DFT results

Na2SrCoV2O8 in P21/c, no. 14 / r2SCAN+U / avg. Bader vol. (Na) 8.3 Å^3 / avg. Bader vol. (Sr) 16.7 Å^3 / avg. Bader vol. (Co) 9.1 Å^3 / avg. Bader vol. (V) 7.3 Å^3 / avg. Bader vol. (O) 15.2 Å^3
La8Ir3Pt2 in P-1, no. 2 / r2SCAN meta-GGA / modulus of rigidity (G) 10.1 GPa / modulus of elasticity in tension 27.7 GPa / Poisson's ratio 0.37 / calculated density 8.65 g/cm³ / K 20.7 GPa / universal anisotropy index A^U 8.9
Pd4AgTe in P21/m, no. 11 / r2SCAN meta-GGA / reflectance at 450 nm 53 % / reflectance at 550 nm 54 % / reflectance at 633 nm 58 % / reflectance at 650 nm 59 %
Ti6NbIn in Pm-3, no. 200 / r2SCAN meta-GGA / modulus of rigidity (G) 39.1 GPa / modulus of elasticity in tension 105 GPa / Poisson's ratio 0.34 / calculated density 5.73 g/cm³ / K 113 GPa / universal anisotropy index A^U 0.13
Ca2Au3Al4Sn in P-4m2 / r2SCAN meta-GGA / mean atomic volume 20.9 A^3/atom
Ba2CaCoV2F14 in C2/c / HSE06 hybrid DFT / calculated band-gap energy 3.65 eV
Ba4PdCu3 in Pmm2, no. 25 / r2SCAN meta-GGA / mean net atomic charge of Ba from Bader analysis 1.04 e / mean net atomic charge of Pd from Bader analysis -1.32 e / mean net atomic charge of Cu from Bader analysis -0.95 e
BaAg2SnSe4 in Ama2, no. 40 / r2SCAN+rVV10 shifted to the HSE06 gap / calculated absorption onset relative to the band gap 0.37 eV / direct-transition absorption onset at α = 10 × 10⁴ cm⁻¹ 2.47 eV / α_dir(589 nm) 3.7 per μm / ideal solar cell efficiency for a 0.5 μm thick absorber with direct absorption only 19.5 %
TaNbWMn in P4mm / r2SCAN meta-GGA / imaginary part of the interband dielectric function at 0.5 eV 26 / imaginary part of the interband dielectric function at 0.75 eV 29 / imaginary part of the interband dielectric function at 1 eV 41 / imaginary part of the interband dielectric function at 1.25 eV 34 / imaginary part of the interband dielectric function at 1.5 eV 29 / imaginary part of the interband dielectric function at 2 eV 26
Ti6VBi in Amm2, no. 38 / r2SCAN meta-GGA / ρ × λ (worst axis) 59.7 ×10⁻¹⁶ Ω m²
Rh4PtGa5 in P4/mmm, no. 123 / r2SCAN meta-GGA / mean net atomic charge of Rh from Bader analysis -0.66 e / mean net atomic charge of Pt from Bader analysis -0.79 e / mean net atomic charge of Ga from Bader analysis 0.69 e
TbB2C2 in P4/mbm / r2SCAN meta-GGA / mean atomic volume 10.3 A^3/atom; vs experimental value: volume = 10.29 Å³/atom (diffraction)
Ca2Ni4PtGe3 in P-4m2, no. 115 / r2SCAN meta-GGA / E_form -0.51 eV atom⁻¹
Ni12AlAs3 in P4/mmm / r2SCAN meta-GGA / ε′(633 nm) -15 / ε2 at 633 nm 27
C22H32N2NiO10 in P1 / r2SCAN+rVV10 / E_above_hull 144 meV atom⁻¹ / cohesive energy (E_coh) 4.70 eV atom⁻¹ / calculated density 1.63 g/cm³
Co3(AsO4)2 in P21/c, no. 14 / r2SCAN+U / electron DOS mass mde 0.39 m_e / effective density of states for electrons at T = 300 K 6.2e+18 per cm³ / spacing of the two lowest conduction bands in the spin channel of the CBM 0.54 eV / hole effective mass 21 m_e / hole density-of-states effective mass 13 m_e / VB effective density of states at 300 K 1.1e+21 per cm³